Calculated properties

When B2LuO6Sc (R-3, no. 148) (in the unit cell of LuAlB2O6) is calculated with HSE06+BSE (remark: doubtful), the binding energy of the first direct exciton is 0.968 eV, the excitation energy of the lowest-lying bright excitonic state is 6.065 eV and the refractive index n at 589 nm with electron-hole interaction is 1.931.

When RhAl3 (C2/c) is calculated with optB88-vdW (remark: doubtful: it relaxed to a cell whose proportions differ from the given one's by over 8%), the cell volume per atom is 15.3 Å³ per atom.

We ran PBEsol on the potassium silver carbide KAgC2 (P4/mmm, no. 123) (remark: without LO-TO splitting) and found that its highest phonon wavenumber at q = 0 (without LO–TO splitting) is 1981 cm^-1. Measurements on it find a highest zone-centre phonon of 1963 cm⁻¹ (Raman).

We ran HISS on AlAsB5P5 (Pm, no. 6) and found that its calculated minimum vertical band gap is 0.938 eV.

When AsBrCl5MgRb (P1, no. 1) is calculated with HSE06, the frequency of the highest optical mode at Γ in the computed cell is 309.4 cm^-1 and the energy relative to the composition-weighted average of RbMgAsCl6 and RbMgAsBr6 in their P312 forms is -0.353 meV/atom.

We ran r2SCAN+rVV10 on the molybdenum titanium telluride Mo2TiTe6 (R-3, no. 148) (in the unit cell of Hf2TiTe6) and found that its density of states N(E) averaged over approximately E_F ± 0.2 eV is 0.472 states/eV per atom, its DOS spin polarization near E_F is 70.05 % and its highest spin magnetic moment among all atomic sites is 2.083 Bohr magnetons.

We ran HSE06+D3(BJ) on Br2I2Sn (C2/c, no. 15) (pressure: 1.5 GPa) and found that its calculated minimum vertical band gap is 2.871 eV.

We ran PBEsol on RbKAg2Te2 (P-3m1) and found that its stiffness matrix element C13 is 11.02 GPa, its stiffness matrix element C33 is 25.16 GPa, its stiffness matrix element C44 is 11.68 GPa, its Hill-averaged Poisson ratio is 0.256, its polycrystalline longitudinal sound velocity is 3.063 km/s and its speed of sound (shear waves, polycrystal) is 1.754 km/s.

We ran r2SCAN+D4 on the rubidium indium oxide RbInO2 (R-3m, no. 166) (in the unit cell of KInO2) and found that its total (electronic + ionic) dielectric constant is 9.1.

We ran HSE06 on the strontium platinum phosphide Sr2PtP (Amm2, no. 38) (remark: without LO-TO splitting) and found that its highest phonon wavenumber at q = 0 (without LO–TO splitting) is 294 cm^-1.

We ran LDA on ordered ZrTaSi0.5Ge0.5 (Imma, no. 74) (+2% biaxial strain in (001), no Poisson relaxation) and found that its density of states N(E) averaged over approximately E_F ± 0.4 eV is 0.478 states/eV per atom.

We ran PBEsol on MgTiF6 (Fm-3m) and found that its formation energy per atom is -3.50 eV/atom.